Simulation summary

Compound, Symmetry, System, Theory, Remark, Result, experimental value
TlAl2CAs, P4mm, +2% biaxial strain in the (001) plane, PET-OMat-S (machine-learned potential), -, E(ε) − E(0) 6.725 meV/atom; average in-plane stress (tensile positive) 2.627 GPa, -
WCo2Ni2Si7, R3m, +0.5% biaxial strain in the (0001) plane, PBEsol, -, volume per atom 13.2 Å³ per atom, -
ζ-niobium pentoxide, -, -1% uniaxial strain along [010], PBE, -, me* 1.19 m_e, "Nb2O5 (α): electron mass 4 m_e (oxygen-deficient, n-type, Seebeck effect)"
Ga6P2AsSb3, "Pm, no. 6", -, AM05, doubtful: it includes the strain energy of another functional's geometry, formation energy -0.20 eV per atom, -
Sr2CoWS6, "Fm-3m, no. 225", at 4 GPa, LDA, -, magnetic moment 0.10 Bohr magnetons per atom, -
Zr4SiO10, R-3m, -, r²SCAN, -, calculated smallest direct gap 3.004 eV, -
hexagonal gallium phosphide, -, -1.2% uniaxial strain along [11-20], vdW-DF-C09, -, calculated smallest direct gap 1.286 eV, "GaP (P63mc): band gap 2.19 eV (nanostructure, film, 10 K, photoluminescence excitation)"
defect chalcopyrite mercury gallium selenide, -, "+2% biaxial strain in the (001) plane, other dimensions held", LDA, -, calculated smallest direct gap 0.758 eV, "unstrained HgGa2Se4 (thiogallate, I-4): smallest direct gap 1.95 eV (300 K, optical)"